r2SCAN+rVV10 run on AlAgSe2 [P2_12_12_1] finished: B_0 = 53 GPa
r2SCAN run on Pd3La2Si5 [Ibam] finished: energy width of the hyperbolic regime = 0.00 eV, C* = 2, CIE L* = 76, colour coordinate a* = 0.00, color coordinate b* = 2, minimum principal-axis plasma energy ħω_p,min = 2.44 eV
r2SCAN run on Mg2PbO4 [Imma] finished: atomic volume = 12.3 Å3/atom
Boltzmann equation in r2SCAN+rVV10 run on PtGeS [Pca2_1], temperature: 300 finished: mean phonon thermal conductivity κ_ph at room temperature calculated using r2SCAN with van der Waals corrections = 25.7 W m-1 K-1, worst-direction phonon thermal conductivity k_ph at room temperature (Boltzmann transport, r2SCAN) = 21.96 W m-1 K-1, κ_L anisotropy (max/min) at room temperature from the r²SCAN phonon BTE = 1.32, mean ratio of phonon line width to phonon frequency at room temperature (DFT-BTE, r2SCAN) = 0.26 %, r2SCAN BTE coherent share of κ_lat at room temperature = 0.19 %
HSE06 run on zinc-blende AlAs [F-43m] finished: highest Γ-point phonon frequency without LO–TO splitting (HSE06) = 361 1/cm, HSE06 integrated intensity of the strongest infrared band = 694 km/mol per formula unit, summed intensity of all IR-active modes per unit volume with the HSE06 hybrid functional = 15.12 km/mol per Å³, fraction of the total IR intensity in the strongest line (HSE06) = 100 %, frequency ω of the mode with the highest IR intensity at the HSE06 level = 361 1/cm; vs experiment: highest zone-centre phonon = 363 cm⁻¹ (zinc blende, Raman)
Boltzmann equation in the hybrid HSE06 run on ZnBeGe2As4 [I-42m] (remark: k-mesh untested) finished: max/min LTC anisotropy at room temperature (DFT-HSE06 + BTE) = 1.32, lattice thermal conductivity along the least conductive direction at room temperature (BTE, HSE06) = 24.62 W m-1 K-1, average lattice thermal conductivity at room temperature from the Boltzmann transport equation (HSE06) = 29.84 W m-1 K-1
r2SCAN run on PrNi2B2C [I4/mmm] finished: calculated density = 7.08 g cm⁻³, decomposition energy ΔE_d (compound minus competing phases) = -20 meV/atom, density of states at the Fermi level = 0.35 per eV per atom
PBEsol run on Cr5C4N(051) [Amm2], ISPIN = 1 finished: γ_surf = 3.79 J/m^2
r2SCAN+rVV10 run on MnRbP [P4/nmm] finished: modulus of rigidity (G) = 21 GPa, modulus of elasticity in tension = 51 GPa
r2SCAN run on AlHg2KTe4 [P3_121] finished: calculated density = 5.59 g cm⁻³, decomposition energy ΔE_d (compound minus competing phases) = 20 meV/atom, cohesive energy of the solid = 2.37 eV/atom
r2SCAN+rVV10 run on Sn2BaTe3 [P-3m1] finished: modulus of rigidity (G) = 24 GPa, modulus of elasticity in tension = 60 GPa
Meep, on r2SCAN+D4 run on GaNbSi [Cmcm], gap: HSE06 finished: mask's best-focus shift between two pitches = 7.8 nm, dense-line contrast of the mask = 91.4 %
Boltzmann equation in the hybrid HSE06 run on Pt2Cu2O3 [I4_1/amd], temperature: 300 finished: average lattice thermal conductivity at room temperature (HSE06) = 30.7 W m-1 K-1, lattice thermal conductivity along the least conductive direction at room temperature (BTE, HSE06) = 27.44 W m-1 K-1, max/min LTC anisotropy at room temperature (DFT-HSE06 + BTE) = 1.18, mean frequency-normalised phonon linewidth at room temperature from HSE06 Boltzmann transport = 0.45 %, off-diagonal fraction κ_OD/κ_L at room temperature from phonon Boltzmann transport at the HSE06 level = 1.09 %
r2SCAN run on Ta2VIr3Ge3 [Imm2], (010) surface finished: work function φ = 4.36 eV
vdW-DF3-opt2 run on Nb4CN2S2 [P-3m1] finished: calculated density = 6.58 g cm⁻³, decomposition energy ΔE_d (compound minus competing phases) = 59 meV/atom, density of states at the Fermi level = 0.35 per eV per atom
r2SCAN run on half-Heusler BiNiY finished: theoretical min. direct gap = 0.89 eV
r2SCAN run on TiB4 [Immm] finished: atomic volume = 8.6 Å3/atom
Boltzmann equation in PET-MAD, on a structure that the potential relaxed and DFT didn't run on AlBeAsTe [P3m1], temperature: 300, grain: 20 finished: average lattice thermal conductivity at room temperature for a grain size of 20 nm (BTE, machine-learning potential) = 6.21 W m-1 K-1
PBEsol run on MoNb2TaS2 [P4mm] finished: ΔH_f = -0.71 eV/atom
r2SCAN run on Zr3S4 [R3m], ISPIN = 1 finished: calculated density = 4.71 g cm⁻³, density of states at the Fermi level = 1.336 per eV per atom
HSE06 run on RuS2 [Pnnm] finished: theoretical band-gap energy = 1.74 eV; vs experiment: RuS2 (Pa-3): band gap = 1.3 eV (single crystal, optical)
r2SCAN, averaged at 300 K, over all directions run on ordered Sn0.5Ge0.5S [Pmn2_1] finished: mean hole effective mass m_h* = 0.39 m_e
HSEsol run on β-MnS [F-43m] finished: atomic volume = 21.4 Å3/atom; vs experiment: volume = 21.95 Å³/atom (diffraction)
r2SCAN run on SnPtO4 [Pnma] finished: ΔH_f = -1.14 eV/atom